Simulation summary

Compound, Symmetry, Case, Method, Remark, Result, expt.
cobalt digermanide, #64, "+1.5% (001) biaxial strain, out-of-plane dimension fixed", HSE06, -, calculated bandgap 0.0 eV, "unstrained CoGe2 (phase not stated): band gap 0 eV (metallic, no gap)"
Hf2AlSi2 (hafnium aluminum silicide), #71, "biaxial ε∥ = -1.6%, (010) plane", r²SCAN, without LO-TO splitting, ω_max(Γ) 455 cm⁻¹, -
NaK2I3 (sodium potassium iodide), #164, -, vdW-DF2, -, lowest optical phonon frequency at Γ (imaginary shown as negative) 41.39 cm⁻¹, -
MgHfCuZn, F-43m, -, rev-vdW-DF2, -, electronic density of states near the Fermi level (within about 0.2 eV) 0.400 states/eV per atom; ⟨vF⟩ 6.353 10⁵ m/s, -
In2Bi2Se5, P-3m1, -, r²SCAN+D3(BJ), -, formation enthalpy -0.5 eV/atom, -
intermetallic YIr2Sn, #139, -, HSE06, without LO-TO splitting, ω_max(Γ) 232 cm⁻¹, -
MoSSe, #8, "+2.25% (100) biaxial strain, out-of-plane dimension fixed", GFN1-xTB (tight binding), doubtful: it relaxed to a cell whose proportions differ from the given one's by over 8%; without LO-TO splitting, ω_max(Γ) 357 cm⁻¹, "MoSSe (Janus 2H-type monolayer, P3m1): highest zone-centre phonon 444 cm⁻¹ (monolayer, 10 K, Raman)"
La2CuC (lanthanum copper carbide), #71, -, PBEsol, without LO-TO splitting, ω_max(Γ) 686 cm⁻¹, -
NaIrS2 (sodium iridium sulfide), #156, -, PBEsol, -, electron effective mass m* 0.36 m_0, -
CdHgO2 (cadmium mercury oxide), #59, -, r²SCAN+D3(BJ), -, electronic density of states near the Fermi level (within about 0.4 eV) 0.269 states/eV per atom; maximum zone-centre vibrational frequency of the computational cell 384.8 cm⁻¹, -
AsTe2, P-3m1, -, r²SCAN+SOC, -, volume 28 Å^3/atom, -
MgGa2HfO6 (magnesium gallium hafnium oxide), #146, uniaxially strained by +2.4% along [11-20], HSE06+BSE, -, index of refraction n at a wavelength of 589 nm accounting for electron-hole attraction 2.076, -
BaMg2AgZn, I4mm, -, vdW-DF, -, volume 28 Å^3/atom, -
rutile SnO2, P42/mnm, -, r²SCAN, -, elastic tensor component C33 436.2 GPa; elastic tensor component C44 100.0 GPa; ν (Hill average) 0.295; polycrystalline longitudinal sound velocity 7.033 km/s; S-wave velocity of the polycrystalline material 3.794 km/s; elastic-constant Debye temperature TD 548.5 K, "C33 449 GPa (single crystal, ultrasonic pulse superposition), C44 103 GPa (single crystal, ultrasonic pulse superposition), Poisson's ratio 0.29 (298 K), longitudinal speed of sound 6.91 km/s (rutile, polycrystal), transverse speed of sound 3.75 km/s (polycrystal, ultrasonic), Debye temperature 570 K"
LaPdP, I41md, -, PBEsol, -, formation enthalpy -1.3 eV/atom, -
ZnCaBaCs2Se4, #8, "biaxial ε∥ = +2%, (010) plane", HSE06, -, calculated bandgap 2.5 eV, -
TaTi2SiC4, P3m1, -, PET-OMat-S (machine-learned potential), -, K0 177 GPa, -
AlIn2BP4, #38, -, r²SCAN, without LO-TO splitting, ω_max(Γ) 585 cm⁻¹, -
molybdenum monoarsenide, #129, -, rSCAN, -, volume 16 Å^3/atom, -
Ta4Ti2ZrHfGe4, #38, -, rev-vdW-DF2, -, electronic density of states near the Fermi level (within about 0.4 eV) 0.562 states/eV per atom, -
Hf2Zr3VN6 (hafnium zirconium vanadium nitride), #189, -, PBEsol, -, magnetization M 0.0 μB per atom, -
Mg2CdZnS4 (magnesium cadmium zinc sulfide), #38, -, r²SCAN, -, mh* (harmonic average over directions) 0.637 m_0, -
HfTa2W3C6 (hafnium tantalum tungsten carbide), #123, using the HfTa2Nb3C6 cell parameters, optPBE-vdW, -, electronic density of states near the Fermi level (within about 0.4 eV) 0.433 states/eV per atom, -
intermetallic CaCu2, #74, -, PBEsol, -, electronic density of states near the Fermi level (within about 0.2 eV) 0.381 states/eV per atom; G_Hill 29.00 GPa; E_VRH 76.09 GPa; ν (Hill average) 0.312; polycrystalline longitudinal sound velocity 4.509 km/s; S-wave velocity of the polycrystalline material 2.357 km/s, -